formula	symmetry	system	method	result	measured
half-Heusler HfPdSn	F-43m	-	DFT (LDA)	CBM effective mass 0.50 m0	-
LaPbP	P-6m2	-	DFT (r2SCAN)	DOS near E<sub>F</sub> (about ±0.2 eV) 0.494 states/eV per atom; Fermi-surface average of v<sub>F</sub> 5.489 10⁵ m/s	-
cubic NiSi<sub>2</sub>	Fm-3m	-	DFT-PBEsol	DOS near E<sub>F</sub> (about ±0.2 eV) 0.298 states/eV per atom; Fermi-surface average of v<sub>F</sub> 6.649 10⁵ m/s; G<sub>VRH</sub> 52.17 GPa; E<sub>Hill</sub> 141.0 GPa; C<sub>11</sub> 198.0 GPa; C<sub>12</sub> 138.1 GPa	-
Si7C	P-43m	-4.5% biaxial strain in the (001) plane, other dimensions held	MS2	DOS near E<sub>F</sub> (about ±0.2 eV) 0.033 states/eV per atom; total energy per atom referenced to zero strain 68.86 meV per atom; mean in-plane stress (negative in compression) -15.21 GPa	-
CuAu-ordered Al<sub>0.5</sub>Ga<sub>0.5</sub>N	P-4m2	-	DFT (LDA)	volume per atom 10.7 Å3/atom	-
orthorhombic Al<sub>3</sub>COs<sub>2</sub>	Pmn2<sub>1</sub>	pressure: 8 GPa	PET-MAD-S 1.6 (machine-learned potential)	volume per atom 13.6 Å3/atom	-
tetragonal AsCuMn	P4/nmm	-1.5% equibiaxial strain in (001)	DFT-PBE	DOS near E<sub>F</sub> (about ±0.2 eV) 0.309 states/eV per atom; maximum local spin moment 3.307 μB; total energy per atom referenced to zero strain 2.948 meV per atom; mean in-plane stress (negative in compression) -1.992 GPa	AsCuMn (tetragonal Cu2Sb type, P4/nmm): ordered moment 3.6 μB (film, for Mn, 300 K, neutron diffraction)
tetragonal MgNbO<sub>6</sub>Ta	P-42<sub>1</sub>m	ε_[001] = -0.8%, uniaxial	HSE06@PBE	calculated direct band gap 4.362 eV	-